DFT results

GeS [R3m] by PBEsol → unit-cell parameter a 3.759 angstrom, unit cell dimension c 9.406 angstrom, theoretical density 4.532 g/cc, ⟨d_NN⟩ 2.565 angstrom, shortest interatomic distance 2.565 angstrom [lab value: GeS (amorphous): density 3.31 g/cm³ (red-brown form, specific gravity)]
In4TeSe2S [P3m1, No. 156], Se-site Cl (Cl_Se) (site 2 of 2), site fraction 1/8 by PBE+D3(BJ) → unit-cell parameter a 4.080 angstrom, unit cell dimension c 16.82 angstrom, mean dopant-site bond length (CN = 3) 2.742 angstrom, relative change in volume per atom -0.015 %
alpha-Bi2SeO5, Bi-site Hf (Hf_Bi) (3-fold site), site fraction 1/8 by rev-vdW-DF2 → unit-cell parameter a 11.01 angstrom, unit-cell edge length b 16.34 angstrom, unit cell dimension c 5.527 angstrom, mean dopant-site bond length (CN = 3) 2.075 angstrom, relative change in volume per atom -3.347 %
Y2Sc3N5 [Immm], Si substituting for N (next to 4 Sc and 2 Y), 1 in 15 by r²SCAN → unit-cell parameter a 3.356 angstrom, unit-cell edge length b 4.760 angstrom, unit cell dimension c 16.68 angstrom, mean dopant-site bond length (CN = 6) 2.551 angstrom, relative change in volume per atom 4.396 %
ordered Na0.5Li0.5C [C2, No. 5], Na-site Sr (Sr_Na) (14-fold site), site fraction 1/6 by PBE → unit-cell parameter a 6.495 angstrom, unit-cell edge length b 6.334 angstrom, unit cell dimension c 9.578 angstrom, mean dopant-site bond length (CN = 14) 3.024 angstrom, relative change in volume per atom 1.954 %
TaTi3Si2Ge2 [Pmmm] by PBE → unit-cell parameter a 3.650 angstrom, unit-cell edge length b 4.579 angstrom, unit cell dimension c 7.542 angstrom
ordered ZrS1.5Se0.5 [P3m1, No. 156] by PBE+D3(BJ) → unit-cell parameter a 3.572 angstrom, unit cell dimension c 12.09 angstrom
Zn3CS [R32] by PBE → unit-cell parameter a 6.005 angstrom, unit cell dimension c 15.77 angstrom
ordered Sn0.5Ge0.5 [Pmma, No. 51] by PBEsol → unit-cell parameter a 4.304 angstrom, unit-cell edge length b 4.321 angstrom, unit cell dimension c 6.145 angstrom, theoretical density 5.561 g/cc, ⟨d_NN⟩ 2.591 angstrom, closest contact distance among atoms other than hydrogen 2.536 angstrom
VSi2 (vanadium disilicide), (0001)-cut slab, with a thickness of about 10 Å by PBEsol → unit-cell parameter a 4.537 angstrom, unit-cell edge length b 7.858 angstrom, ⟨d_NN⟩ 2.467 angstrom, separation of the outermost nuclei along the surface normal 8.524 angstrom
ordered Ga0.25Al0.75Sb [R3m, No. 160], Ga-site Hg (Hg_Ga), site fraction 1/4 by PBE → unit-cell parameter a 4.411 angstrom, unit cell dimension c 43.43 angstrom, mean dopant-site bond length (CN = 4) 2.796 angstrom, relative change in volume per atom 0.945 %
CuPt-ordered Ga2PAs [R3m] by LDA → unit-cell parameter a 3.886 angstrom, unit cell dimension c 19.04 angstrom, theoretical density 4.907 g/cc, ⟨d_NN⟩ 2.358 angstrom, shortest interatomic distance 2.335 angstrom
RuIrPtNiAl4 [Pmmm, No. 47], Pt-site Ag (Ag_Pt), site fraction 1/4 by PBEsol → unit-cell parameter a 2.992 angstrom, unit-cell edge length b 5.865 angstrom, unit cell dimension c 6.002 angstrom, mean dopant-site bond length (CN = 14) 2.809 angstrom, relative change in volume per atom 0.695 %
WMoGe2Si2 [Cmmm], Ga substituting for Ge, 1 in 12 by r²SCAN → unit-cell parameter a 4.618 angstrom, unit-cell edge length b 8.019 angstrom, unit cell dimension c 4.608 angstrom, mean dopant-site bond length (CN = 10) 2.672 angstrom, relative change in volume per atom -0.035 %
CsHClF [Ima2, No. 46], Cl-site Se (Se_Cl), site fraction 1/8 by PBEsol → unit-cell parameter a 8.444 angstrom, unit-cell edge length b 7.116 angstrom, unit cell dimension c 6.473 angstrom, mean dopant–nearest-neighbour distance 1.880 angstrom, relative change in volume per atom 0.033 %
InGaS3 [R3c, No. 161], Ga-site Si (Si_Ga), site fraction 1/8 by PBEsol → unit-cell parameter a 6.348 angstrom, unit cell dimension c 17.03 angstrom, mean dopant-site bond length (CN = 6) 2.399 angstrom, relative change in volume per atom -0.108 %
HfTiN2 [P3m1], O substituting for N (site 4 of 6), 16.7% O by PBEsol → unit-cell parameter a 3.090 angstrom, unit cell dimension c 15.11 angstrom, mean dopant-site bond length (CN = 6) 2.245 angstrom, relative change in volume per atom 0.297 %
ScIn3O6 [R3] by r²SCAN → unit-cell parameter a 5.472 angstrom, unit cell dimension c 14.55 angstrom
CrB-type nickel monoboride, Ni-site Co (Co_Ni), site fraction 1/12 by PBEsol → unit-cell parameter a 2.890 angstrom, unit-cell edge length b 7.288 angstrom, unit cell dimension c 2.967 angstrom, mean dopant-site bond length (CN = 7) 2.108 angstrom, relative change in volume per atom -0.315 %
CsCl-type CoSi [Pm-3m], Ru substituting for Co, 1 in 16 by PBE → unit-cell parameter a 2.798 angstrom, mean dopant-site bond length (CN = 8) 2.479 angstrom, relative change in volume per atom 1.355 %
Sr2ZrTiO6 [I4/m, No. 87], O-site N (N_O) (4-fold site), 16.7% N doping by PBEsol → unit-cell parameter a 5.684 angstrom, unit cell dimension c 8.088 angstrom, mean dopant-site bond length (CN = 2) 2.069 angstrom, relative change in volume per atom 2.356 %
Na2Au [I4/mcm] by PBEsol → unit-cell parameter a 7.280 angstrom, unit cell dimension c 5.559 angstrom [lab value: a = 7.402, c = 5.511 Å (Fe2B type)]
Na2PdC2 [P-3m1], Co substituting for Pd, 1 in 6 by PBEsol → unit-cell parameter a 4.458 angstrom, unit cell dimension c 5.171 angstrom, mean dopant-site bond length (CN = 2) 1.875 angstrom, relative change in volume per atom -0.754 %
ZrWTe8 [P422] by PBEsol → unit-cell parameter a 6.462 angstrom, unit cell dimension c 6.861 angstrom, theoretical density 7.510 g/cc, ⟨d_NN⟩ 2.834 angstrom, shortest interatomic distance 2.823 angstrom
Sn4GeSi3 [Pm], Sb substituting for Sn (next to 1 Ge and 3 Si), 6.25% Sb by PBE → unit-cell parameter a 7.501 angstrom, unit-cell edge length b 4.297 angstrom, unit cell dimension c 7.508 angstrom, mean dopant-site bond length (CN = 4) 2.746 angstrom, relative change in volume per atom 0.611 %
NbVO4 [I41md, No. 109] by PBEsol → unit-cell parameter a 6.625 angstrom, unit cell dimension c 5.888 angstrom
PbSn3O4 [Pmm2] by PBE+D3(BJ) → unit-cell parameter a 3.892 angstrom, unit-cell edge length b 7.739 angstrom, unit cell dimension c 4.817 angstrom, theoretical density 7.179 g/cc, ⟨d_NN⟩ 2.237 angstrom, average layer-to-layer distance 4.817 angstrom
ordered Mg0.75Zn0.25S [Pm-3m, No. 221] by PBEsol → unit-cell parameter a 5.140 angstrom
B1 lead(II) telluride, Te-site Br (Br_Te), site fraction 1/16 by r²SCAN → unit-cell parameter a 6.539 angstrom, mean dopant-site bond length (CN = 6) 3.341 angstrom, relative change in volume per atom 0.181 %
LiBC (lithium borocarbide) [P63/mmc, No. 194] by PBE → unit-cell parameter a 2.746 angstrom, unit cell dimension c 7.024 angstrom, theoretical density 2.154 g/cc, ⟨d_NN⟩ 1.846 angstrom, shortest interatomic distance 1.586 angstrom [lab value: a = 2.75, c = 7.054 Å (Rietveld refinement of powder diffraction)]
In2AlSb3 [I-4m2, No. 119], Al-site Ge (Ge_Al), site fraction 1/5 by PBE → unit-cell parameter a 4.599 angstrom, unit cell dimension c 19.62 angstrom, mean dopant-site bond length (CN = 4) 2.773 angstrom, relative change in volume per atom 0.646 %
ScRuP [P-62m, No. 189] by PBE → unit-cell parameter a 6.561 angstrom, unit cell dimension c 3.633 angstrom, theoretical density 6.511 g/cc, ⟨d_NN⟩ 2.534 angstrom, mean interatomic distance between scandium and its 11 nearest neighbouring atoms 2.830 angstrom